Computed values

U3Si [I4/mcm]; r2SCAN; heat of formation -0.25 eV atom⁻¹ [measured: formation enthalpy -100 kJ/mol (fluorine bomb calorimetry)]